Simulation summary

* orthorhombic CsTmZnTe₃ [Cmcm, #63]: PBE0 atomic volume 36.5 Å^3/atom; vs expt.: volume = 34.86 Å³/atom (153 K, diffraction)
* α-disodium molybdate: revPBE+D3 length of lattice vector a 9.119 Å; vs expt.: a = 9.109 Å (298 K, time-of-flight neutron powder diffraction)
* tetragonal PtHg [P4/mmm, #123]: revPBE length of lattice vector a 3.050 Å, c-axis lattice parameter 3.958 Å; vs expt.: a = 2.971, c = 3.825 Å (diffraction)
* orthorhombic KV₂O₄(IO₃)₃ [Ima2, #46]: PBE0 calculated electronic band gap 3.66 eV
* orthorhombic RbPSe₆ [Pca2₁, #29]: PBEsol atomic volume 28.2 Å^3/atom; vs expt.: volume = 28.92 Å³/atom (293 K, diffraction)
* orthorhombic TlHgCl₃ [Pnma, #62]: LDA atomic volume 24.6 Å^3/atom
* CaTi2O4-type magnesium chromite: PBE+U elastic stiffness constant C33 338 GPa, elastic stiffness constant C44 118 GPa, elastic stiffness constant C66 91.9 GPa
* natalyite (NaVSi₂O₆): BEEF-vdW spin moment at the V site 1.50 μ_B
* α-dititanium trioxide: RPBE speed of sound for longitudinal waves 8.34 km s⁻¹, transverse sound velocity 4.36 km s⁻¹, Debye temp. 657 K; vs expt.: longitudinal speed of sound = 8.535 km/s (α-Al2O3 type, 296 K, Hill average of single-crystal constants, ultrasonic pulse), transverse speed of sound = 4.543 km/s (α-Al2O3 type, 296 K, Hill average of single-crystal constants, ultrasonic pulse), Debye temperature = 674 K (corundum, calorimetric)
* langasite-type strontium tantalum gallium silicate: r2SCAN length of lattice vector a 8.306 Å, c-axis lattice parameter 5.079 Å; vs expt.: a = 8.293, c = 5.077 Å (single crystal, single-crystal X-ray diffraction)
* Ba3NiSb2O9 [P63mc]: PBEsol spin moment at the Ni site 1.43 μ_B
* cubic nickel disulphide, using the r²SCAN-relaxed structure: G0W0@r2SCAN+U calculated electronic band gap 2.40 eV; vs expt.: band gap = 0.27 eV (vaesite, 300 K, approximate value)